Calculated properties

At the LDA level, HgBr (space group I4/mmm) shows an electron band mass of 0.34 m_e.

According to PBEsol, Ca₂Ti₂MnO₈ (space group #12) has a softest optical mode frequency at q = 0 (negative if unstable) of 100.1 cm⁻¹.

According to mBJ, Cs₄PtPdC₄ (space group #164) has an electron band mass of 0.40 m_e.

According to r2SCAN, a 2D slab of CeLaTe₆ has a net magnetization of 0.10 Bohr magnetons per atom.

At the MACE-MPA-0 (machine-learned potential) level, Ga3N2As (space group Imm2) shows a formation enthalpy of -0.21 eV atom⁻¹.

At the PBEsol level, In₂GaPAs₂ (space group #115) (-1% biaxial strain in the (001) plane) shows a unit-cell parameter a of 4.103 angstrom, a unit-cell parameter c of 17.88 angstrom, a density of 5.297 g/cm^3, an average distance from each atom to its closest neighbor of 2.506 angstrom, a shortest Ga–X distance (X in the first shell) of 2.413 angstrom and a longest Ga bond length in the first coordination shell of 2.467 angstrom.

According to WC, Mg₂ZrSnO₆ (space group #225) has a theoretical direct band gap of 0.982 eV.

According to optB86b-vdW, ordered Mg₀.₅Zn₀.₅O (space group #156) (remark: doubtful: it includes the strain energy of another functional's geometry) has a formation enthalpy of -2.23 eV atom⁻¹.

At the AM05 level, C15 ZrV2 (space group Fd-3m) (+1.2% biaxial strain in the (001) plane) shows a cell volume per atom of 16.1 Å³/atom. In the lab, unstrained ZrV2 (Fd-3m) shows a volume of 17.15 Å³/atom (diffraction).

At the LDA level, InPbTe (space group #166) shows a cell volume per atom of 35.5 Å³/atom.

According to LDA, L12 Ni3Fe (space group Pm-3m) has a DOS within ~0.2 eV of EF of 0.772 states/eV per atom, an electron spin polarization in an energy window around EF of -58.43 % and a maximum atom-resolved spin moment of 2.718 μB. Measurements on Ni3Fe (Pm-3m) find an ordered moment of 2.75 μB (for Fe, neutron diffraction).

According to revTPSS, Ba2FeTaO6 (space group P4/mmm) (remark: not the ground state; doubtful: it includes the strain energy of another functional's geometry) has a formation enthalpy of -2.61 eV atom⁻¹.

At the GFN1-xTB (tight binding) level, ordered In₀.₇₅Ga₀.₂₅N (space group #6) shows a cell volume per atom of 16.1 Å³/atom.

At the optB88-vdW level, a 2D slab of MoReS₄ (+0.8% biaxial strain in its plane) shows a work function of 4.74 eV.

According to LDA, WHfS2Te2 (space group P-6m2) (on the lattice of WReS2Te2) has a DOS within ~0.2 eV of EF of 0.451 states/eV per atom.

At the HSE06 level, PbSiP₂ (space group #156) (at 4 GPa) (remark: doubtful: the step to a band edge, which was taken from another method's bands, may not hold here) shows a theoretical VBM–CBM gap of 0.15 eV.